{"compound": "1T-platinum(IV) selenide", "system": "-3% biaxial strain in the (0001) plane", "method": "LDA", "near-Fermi-level density of states (DOS, window half-width ≈ 0.2 eV) [states/eV per atom]": 0.257, "⟨vF⟩ [10⁵ m/s]": 4.472}
{"compound": "hexagonal HgTe (mercuric telluride)", "space_group": "P63/mmc", "method": "MACE-MPA-0 (machine-learned potential)", "formation enthalpy [eV atom⁻¹]": 0.0, "measured": "HgTe (F-43m): formation enthalpy -33.9 kJ/mol (298 K)"}
{"compound": "Mo3S5Te", "system": "ultrathin sheet, +1% biaxial strain in its plane", "method": "GFN1-xTB (tight binding)", "harmonic mean of the directional hole effective masses [m_e]": 1.388, "E_strained − E_unstrained [meV/atom]": 1.843, "average in-plane stress (tensile positive) [N/m]": 0.933}
{"compound": "ilmenite-type LiTaO3", "space_group": "R-3", "method": "revPBE", "formation enthalpy [eV atom⁻¹]": -2.5, "measured": "LiTaO3 (rhombohedral, R3c): formation enthalpy -1416 kJ/mol (powder, 298 K, oxide melt solution calorimetry with thermochemical cycle)"}
{"compound": "trigonal Co2IrRh", "space_group": "P3m1", "method": "PBE", "magnetic moment per atom [μB per atom]": 0.8}
{"compound": "cubic AgMo6Pt", "space_group": "Pm-3", "method": "PET-OMAD-S (machine-learned potential)", "remark": "without LO-TO splitting", "highest-frequency Γ mode without LO–TO splitting [cm⁻¹]": 231}
{"compound": "Zn2Sb2O5", "space_group": "P-3m1", "system": "on the lattice of Cd2Sb2O5", "method": "PBEsol", "remark": "doubtful", "near-Fermi-level density of states (DOS, window half-width ≈ 0.2 eV) [states/eV per atom]": 0.053}
{"compound": "tetragonal InLiO", "space_group": "P-42m", "method": "MACE-MPA-0 (machine-learned potential)", "average volume per atom [Å^3/atom]": 17}
{"compound": "Nb2AgCu3", "space_group": "P3m1", "method": "optB86b-vdW", "near-Fermi-level density of states (DOS, window half-width ≈ 0.2 eV) [states/eV per atom]": 0.666}
{"compound": "InGa3Te4", "space_group": "P3m1", "method": "PBE+D3(BJ)", "computed band gap Eg [eV]": 0.2}
{"compound": "Mn3HgTe4", "space_group": "P-43m", "system": "at 2 GPa", "method": "PW91", "magnetic moment per atom [μB per atom]": 1.8}
{"compound": "monoclinic K6MnO7Ti", "space_group": "Pc", "method": "PBE+U", "formation enthalpy [eV atom⁻¹]": -2.2}
{"compound": "orthorhombic MoNb3S8", "space_group": "Pmm2", "method": "rev-vdW-DF2", "a-axis lattice constant [Å]": 3.289, "b-axis lattice constant [Å]": 12.15, "lattice constant c [Å]": 5.703, "crystal density [g/cm^3]": 4.599, "average nearest-neighbor distance ⟨dNN⟩ [Å]": 2.451, "minimum first-shell coordination distance d_min of Nb [Å]": 2.459}
{"compound": "tetragonal Hg5Se4Te", "space_group": "I-4m2", "system": "-1% uniaxial strain along [001]", "method": "Stillinger-Weber (force field)", "remark": "without LO-TO splitting", "highest-frequency Γ mode without LO–TO splitting [cm⁻¹]": 214}
{"compound": "trigonal GeS3Sn2", "space_group": "P-3m1", "method": "AM05", "softest optical mode frequency at q = 0 (negative if unstable) [cm⁻¹]": 22.70}
{"compound": "rhombohedral BCSiV", "space_group": "R3m", "method": "PET-MAD-S 1.6 (machine-learned potential)", "remark": "doubtful: it includes the strain energy of another functional's geometry", "formation enthalpy [eV atom⁻¹]": 0.1}